Q: What does MACE-MPA-0 (machine-learned potential) give for beta-antimony trioxide?
A: The cell volume per atom is 18.8 A^3/atom.
Measurements on it find a volume of 16.56 Å³/atom (diffraction).

Q: What does SevenNet-0 (machine-learned potential) give for ordered ReSi0.5Ge0.5 in P21?
A: The cell volume per atom is 14.5 A^3/atom.